First-principles data

## Cu2CdCl4 [P-42m]
r2SCAN+D3(BJ) results
effective mass of electrons: 0.35 m0

## CdAgCu [I4mm]
r2SCAN meta-GGA results
mean atomic volume: 16 Å^3/atom

## rhombohedral PbZrCaSrO6 [R3]
HSE06 hybrid DFT results
remark: doubtful: it includes the strain energy of another functional's geometry
energy of mixing ΔE$_{mix}$ (reference states: Ca$_{2}$ZrPbO$_{6}$ and Sr$_{2}$ZrPbO$_{6}$, both in space group R3): 10.09 meV atom⁻¹

## Fe$_{5}$S$_{4}$ [I4/m]
r2SCAN meta-GGA results
remark: without LO-TO splitting
highest optical phonon frequency at Γ: 320 cm^-1

## Be$_{2}$Sn$_{2}$P$_{3}$As [C2], +2.4% biaxial strain in the (001) plane
DD-r2SCANH results
theoretical direct band gap: 1.702 eV

## Y$_{2}$Fe$_{4}$Si$_{3}$Ge [Amm2], +2.4% biaxial strain in the (001) plane
HSE06 hybrid DFT results
theoretical band gap: 0.0 eV

## CaMg2NAs [P4/mmm]
DFT (PBEsol) results
elastic stiffness c44: 58.23 GPa
polycrystalline Poisson's ratio ν (Hill average): 0.177
polycrystalline P-wave velocity: 6.933 km/s
transverse wave speed c$_{T}$ in a polycrystalline solid: 4.344 km/s
Debye temperature derived from elastic moduli: 555.0 K

## PtPdSe$_{4}$ [C2/m], +1.5% biaxial strain in the (100) plane
rVV10 results
mean atomic volume: 22 Å^3/atom

## MnBeGeSiAs$_{4}$ [I-4]
SevenNet-0 (machine-learned potential) results
remark: without LO-TO splitting
highest optical phonon frequency at Γ: 420 cm^-1

## Ba$_{2}$LaTaS$_{6}$ [R-3]
r2SCAN+D3(BJ) results
effective mass of electrons: 0.47 m0

## GaAl$_{4}$PAs$_{4}$ [Imm2]
r2SCAN meta-GGA results
mean atomic volume: 22 Å^3/atom

## Ga$_{4}$NP$_{2}$As [I-42m], +5.4% shear strain between [110] and [001]
PET-OMAD-S+D3(BJ) (machine-learned potential) results
remark: without LO-TO splitting
highest optical phonon frequency at Γ: 555 cm^-1

## B$_{4}$P$_{3}$Sb [Amm2], +1.5% uniaxial strain along [100]
DFT (PBEsol) results
mean atomic volume: 13 Å^3/atom

## SrMgZnGa$_{2}$ [I-4m2], at 4 GPa
vdW-DF3-opt1 results
mean atomic volume: 20 Å^3/atom

## TiRh3 [Pm-3m], +3% uniaxial strain along [111]
DFT (PBEsol) results
average DOS within approximately ±0.2 eV of the Fermi level: 0.943 states/eV per atom
avg. Fermi velocity v$_{F}$: 3.972 10⁵ m/s
strain energy E$_{s}$: 16.69 meV atom⁻¹
stress along the uniaxial loading direction (positive for tension): 12.59 GPa

## Ga$_{7}$Sn$_{3}$ [C2/m]
BEEF-vdW results
remark: doubtful
average DOS within approximately ±0.2 eV of the Fermi level: 0.403 states/eV per atom

## MoAs$_{2}$ [C2/m], +1.6% biaxial strain in the (001) plane
DFT (PBEsol) results
average DOS within approximately ±0.2 eV of the Fermi level: 0.387 states/eV per atom
strain energy E$_{s}$: 7.703 meV atom⁻¹
avg. in-plane stress (+ = tension): 4.490 GPa

## Rb$_{2}$CaMgBi$_{2}$ [P-4m2]
DFT (PBEsol) results
remark: without LO-TO splitting
highest optical phonon frequency at Γ: 205 cm^-1

## Sr6Te3S2Se [C2]
optB88-vdW results
theoretical band gap: 1.9 eV

## Ti$_{8}$Fe$_{2}$ZnCd [I4/mmm], +1.5% uniaxial strain along [001]
optB88-vdW results
average DOS within approximately ±0.4 eV of the Fermi level: 0.816 states/eV per atom

## CaPt3Al2 [P6/mmm]
DFT (PBEsol) results
elastic stiffness c33: 302.6 GPa
elastic stiffness c44: 66.29 GPa
directionally averaged bare plasma frequency: 5.566 eV
intraband plasma frequency ω$_{p}$ (E ∥ ab): 3.276 eV
ħω_p,c: 8.455 eV
ρ$_{0λ}$ averaged over transport directions: 15.53 10⁻¹⁶ Ω m²

## Cu$_{2}$CdSiSe$_{4}$ [I-42m]
PBEsol+D3 results
theoretical direct band gap: 0.309 eV

## bcc Li, -2.4% uniaxial strain along [001]
OFR2 results
mean atomic volume: 20 Å^3/atom
experiment: unstrained Li (Im-3m): volume = 21.61 Å³/atom (293 K, diffraction)

## Ca$_{4}$Po$_{3}$Te [Pm-3m], +1.2% biaxial strain in the (001) plane
DD-r2SCANH results
theoretical band gap: 2.7 eV